DFT results

Calculations on InGa2AlSe6 (R3) (-0.8% biaxial strain in the (0001) plane) with PBEsol (remark: doubtful) yield a DOS within ~0.2 eV of EF of 0.012 states/eV per atom.
Calculations on InBSb2 (P3m1) (P = 6 GPa) with PBE yield a DOS within ~0.2 eV of EF of 0.456 states/eV per atom and a mean magnitude of the group velocity on the Fermi surface of 7.540 10⁵ m/s.
With r2SCAN+rVV10, we obtain for AlB3N2Sb2 (Pmm2) a DOS within ~0.2 eV of EF of 0.093 states/eV per atom.
Calculations on K2AuNbO4 (P-6m2) with PBE (remark: doubtful: the k-mesh, or the interpolation on it, may be too coarse) yield a DOS within ~0.2 eV of EF of 0.162 states/eV per atom.
With LDA, we obtain for NiSi (Fm-3m) a DOS within ~0.2 eV of EF of 0.566 states/eV per atom and a mean magnitude of the group velocity on the Fermi surface of 8.171 10⁵ m/s.
Calculations on ScAu2 (Fd-3m) with PBE yield a DOS within ~0.2 eV of EF of 1.482 states/eV per atom.
With PBE, we obtain for MgCu3S2Se2 (P3m1) a DOS within ~0.2 eV of EF of 0.803 states/eV per atom.
Calculations on VWN (P4/nmm) with WC yield a DOS within ~0.2 eV of EF of 0.442 states/eV per atom.
With PBEsol, we obtain for MnFe2 (P-3m1) a DOS within ~0.2 eV of EF of 1.283 states/eV per atom, a mean magnitude of the group velocity on the Fermi surface of 2.662 10⁵ m/s, a near-EF spin polarization of 53.51 % and a largest local magnetic moment (spin contribution) of 2.067 μ_B.
Calculations on PdNi3Sn4 (Pm) ((100)-plane biaxial strain: +2%) with PBEsol yield a DOS within ~0.2 eV of EF of 0.324 states/eV per atom and an average in-plane stress (tensile positive) of 1.147 GPa.
Calculations on InGaAl2NAs3 (Amm2) with PBEsol yield a DOS within ~0.2 eV of EF of 0.174 states/eV per atom.
Calculations on hcp Co (P63/mmc) ((0001)-plane biaxial strain: +0.8%) with PW91 yield a DOS within ~0.2 eV of EF of 0.904 states/eV per atom, a near-EF spin polarization of -64.59 %, a largest local magnetic moment (spin contribution) of 1.564 μ_B, a strain energy of 2.002 meV/atom and an average in-plane stress (tensile positive) of 3.641 GPa. As measured, unstrained Co (P63/mmc) has an ordered moment of 1.71 μB (powder, for Co).
Calculations on Cr3Si-type Nb3Pt (+2% uniaxial deformation along [110]) with PBE yield a DOS within ~0.2 eV of EF of 1.214 states/eV per atom.
Calculations on TiAg (P4/nmm) with PBE+SOC yield a DOS within ~0.2 eV of EF of 0.564 states/eV per atom and a mean magnitude of the group velocity on the Fermi surface of 4.111 10⁵ m/s.
Calculations on HfWO4 (P4/mmm) (+1.5% uniaxial strain along [001]) with SCAN yield a DOS within ~0.2 eV of EF of 0.719 states/eV per atom.
Calculations on TiMoS4 (P-6m2) (+1.5% biaxial strain in the (0001) plane) with PBE+D3(BJ) (remark: doubtful) yield a DOS within ~0.2 eV of EF of 0.236 states/eV per atom.
Calculations on Hf2CN (P4/mmm) (at 8 GPa) with LDA yield a DOS within ~0.2 eV of EF of 0.217 states/eV per atom and a mean magnitude of the group velocity on the Fermi surface of 9.036 10⁵ m/s.
With MS2, we obtain for Sn4SSe2Te (Pm) (fixed Ge4SSe2Te cell) a DOS within ~0.2 eV of EF of 0.090 states/eV per atom.
Calculations on SrNbSbS6 (P312) (-3% uniaxial deformation along [0001]) with LDA (remark: doubtful) yield a DOS within ~0.2 eV of EF of 0.137 states/eV per atom.
Calculations on CaCu5-type SrCu5 ((0001)-plane biaxial strain: -2%) with LDA (VWN) (remark: doubtful) yield a DOS within ~0.2 eV of EF of 0.485 states/eV per atom.
With SCAN, we obtain for rock salt TiN (Fm-3m) a DOS within ~0.2 eV of EF of 0.403 states/eV per atom and a mean magnitude of the group velocity on the Fermi surface of 7.381 10⁵ m/s.
Calculations on alpha-WP2 (+1.6% uniaxial deformation along [010]) with SCAN yield a DOS within ~0.2 eV of EF of 0.258 states/eV per atom.
With r2SCAN, we obtain for ZrTiGeSi3 (C2) ((001)-plane biaxial strain: -1%) a DOS within ~0.2 eV of EF of 0.333 states/eV per atom.
With PBE, we obtain for In2GaAlSb4 (P3m1) (remark: doubtful) a DOS within ~0.2 eV of EF of 0.026 states/eV per atom.